Calculations on TiO2 (P21/c) (on the lattice of HfO2) with GW (G0W0@PBEsol) yield a calculated minimum vertical band gap of 4.226 eV. Experiment gives unstrained TiO2 (anatase, I41/amd) a smallest direct gap of 3.98 eV (experiment quoted from earlier work).
Calculations on CdZnTe2 (R3m) ([1-100]–[0001] shear strain: +2.4%) with HSE06@PBE yield a calculated minimum vertical band gap of 1.509 eV.
Calculations on tetragonal PbTiO3 (P4mm) (+2% biaxial strain in the (001) plane, other dimensions held) with LDA yield a calculated minimum vertical band gap of 1.895 eV.
With r²SCAN, we obtain for WMo3S8 (Pmm2) a calculated minimum vertical band gap of 1.669 eV.
With GW (G0W0@PBEsol), we obtain for NaCl-type strontium sulfide a calculated minimum vertical band gap of 4.431 eV. Experimentally, it has a smallest direct gap of 4.83 eV (NaCl structure, 2 K, at X).
Calculations on a sheet of GeSe (-1% uniaxial strain in its plane, at right angles to a shortest lattice vector) with HSE yield a calculated minimum vertical band gap of 1.212 eV.
With GLLB-SC, we obtain for cubic CsO4Cl (F-43m) (biaxial ε∥ = +2.4%, (001) plane) a calculated minimum vertical band gap of 9.827 eV.
With GW (G0W0@PBE), we obtain for zinc-blende indium phosphide (F-43m) (+3% biaxial strain in (001), no Poisson relaxation) a calculated minimum vertical band gap of 0.728 eV. In experiments on unstrained InP (F-43m), the band gap is 1.29 eV (298 K).
Calculations on antipolar orthorhombic hafnium oxide with HSE06@PBE yield a calculated minimum vertical band gap of 5.884 eV. In experiments on HfO2 (monoclinic, P21/c), the smallest direct gap is 5.61 eV (powder, 300 K, diffuse reflectance).
Calculations on CdHgTe2 (P3m1) (at a pressure of 2 GPa) with PW91 (remark: doubtful: the gap is so narrow that the bands may be crossed or inverted) yield a calculated minimum vertical band gap of 0.103 eV.
With GGA-PBEsol, we obtain for Sc4AlN5 (R-3m) (biaxial ε∥ = +2.4%, (0001) plane) (remark: doubtful: the gap is so narrow that the bands may be crossed or inverted) a calculated minimum vertical band gap of 1.264 eV.
With WC, we obtain for BaCaTi2O6 (Amm2) (on the lattice of BaSrTi2O6) a calculated minimum vertical band gap of 2.030 eV.